DFT results

Compound	Space group	Method	V/N [Å³ per atom]	experimental value
tetragonal UGeS	P4/nmm	HSEsol	20.0	volume = 20.11 Å³/atom (diffraction)